Calculated properties

* MnSb2F12 [#2]: HSE theoretical VBM–CBM gap 4.29 eV
* MoSSe, 2D form: DFT-LDA theoretical VBM–CBM gap 1.61 eV
* 2H-SnS2 [P-3m1], -0.8% biaxial strain in the (0001) plane: DFT-LDA theoretical VBM–CBM gap 1.11 eV [experimental value: SnS2 (P-3m1): band gap = 2.1 eV (n-type)]
* Al4MgNiMn2 [#47]: GGA-PBEsol theoretical VBM–CBM gap 0.00 eV
* ordered Ga0.8In0.2N [#166], (0001)-plane biaxial strain: +1%: HSEsol theoretical VBM–CBM gap 1.48 eV [experimental value: Ga0.8In0.2N (alloy, P63mc): band gap = 2.66 eV (film, 45 nm, band-edge photoluminescence peak)]
* cubic PbTiO3 [Pm-3m], at 4 GPa: GLLB-SC theoretical VBM–CBM gap 3.04 eV
* ZrSnO4 [Pnc2]: r2SCAN0 theoretical VBM–CBM gap 5.97 eV
* NbHfN2 [#12], under uniaxial strain of +2.4% in the [100] direction, other dimensions fixed: GGA-PBE theoretical VBM–CBM gap 0.00 eV